DFT results

With r2SCAN+rVV10, we obtain for Ba2MnIn2O6 (space group R-3m) a mean atomic volume of 17 A^3/atom. With r2SCAN+D3(BJ), we obtain for InGa7Se7S (space group P3m1) (+1% biaxial strain in the (0001) plane) a mean atomic volume of 25 A^3/atom. With rVV10, we obtain for cubic Ne (space group Im-3m, no. 229) (remark: doubtful: two programs disagree under rVV10) a mean atomic volume of 17 A^3/atom. With r2SCAN, we obtain for rhombohedral CoLaO3 (-1% isotropic strain within the (0001) plane) a mean atomic volume of 11 A^3/atom. As measured, unstrained CoLaO3 (Pm-3m) has a volume of 11.15 Å³/atom (diffraction). Calculations on rhombohedral AuCoS2 (space group R-3m, no. 166) with LDA yield a mean atomic volume of 16 A^3/atom. Calculations on monoclinic Al3As2GaNP (space group Cm, no. 8) with PBEsol yield a mean atomic volume of 18 A^3/atom. Calculations on trigonal Ba2PbTe3 (space group P-3m1, no. 164) (+1% isotropic strain within the (0001) plane) with HSE06 yield a mean atomic volume of 41 A^3/atom. With r2SCAN, we obtain for orthorhombic CuNi2Sn (space group Pmmn, no. 59) a mean atomic volume of 13 A^3/atom. When CuNi2Sn (Fm-3m) is measured, the volume is 13.05 Å³/atom (diffraction). Calculations on trigonal Al4As3Ga4Sb5 (space group P3m1, no. 156) with PET-MAD-S 1.6+D3(BJ) (machine-learned potential) yield a mean atomic volume of 26 A^3/atom. Calculations on monoclinic Cd2Mg2Te5Zn (space group Cm, no. 8) with PBEsol yield a mean atomic volume of 33 A^3/atom. Calculations on monoclinic PS2Sc3 (space group C2/c, no. 15) with MACE-MPA-0 (machine-learned potential) yield a mean atomic volume of 18 A^3/atom. With MACE-MPA-0+D3(BJ) (machine-learned potential), we obtain for orthorhombic BiCa2O6Ta (space group Amm2, no. 38) a mean atomic volume of 21 A^3/atom. Calculations on rhombohedral Co3FeNi3 (space group R3m, no. 160) with PBEsol yield a mean atomic volume of 10 A^3/atom. Calculations on rhombohedral AgAl4Co2Ir (space group R-3m, no. 166) with LDA yield a mean atomic volume of 13 A^3/atom. With r2SCAN, we obtain for Y3RuSn3Ge2 (space group P-62m) a mean atomic volume of 22 A^3/atom. With LDA, we obtain for cubic AlTa (space group Pm-3m, no. 221) a mean atomic volume of 16 A^3/atom. Calculations on tetragonal Cd2InRh3 (space group P4/mmm, no. 123) with SevenNet-0 (machine-learned potential) yield a mean atomic volume of 17 A^3/atom. With rigid-ion Morse (force field), we obtain for titanite-type CaGe2O5 (space group C2/c, no. 15) (at 16 GPa) a mean atomic volume of 11 A^3/atom. As measured, CaGe2O5 (P1) at ambient pressure has a volume of 11.28 Å³/atom (diffraction). With PBEsol, we obtain for orthorhombic Bi2GeS2Te2 (space group Imm2, no. 44) a mean atomic volume of 29 A^3/atom. Calculations on monoclinic BaP3 (space group P2_1/c, no. 14) with r2SCAN yield a mean atomic volume of 25 A^3/atom. Calculations on trigonal BaIO6Rh (space group P312, no. 149) with LAK yield a mean atomic volume of 16 A^3/atom. Calculations on InGa4P3Sb2 (space group Imm2) (+0.8% uniaxial strain along [001]) with SevenNet-0 (machine-learned potential) yield a mean atomic volume of 25 A^3/atom. Calculations on Ni5Ir (space group P4/mmm) with MACE-MPA-0 (machine-learned potential) yield a mean atomic volume of 12 A^3/atom. With SevenNet-0 (machine-learned potential), we obtain for tetragonal CuNi2Zr3 (space group P4/mmm, no. 123) a mean atomic volume of 17 A^3/atom.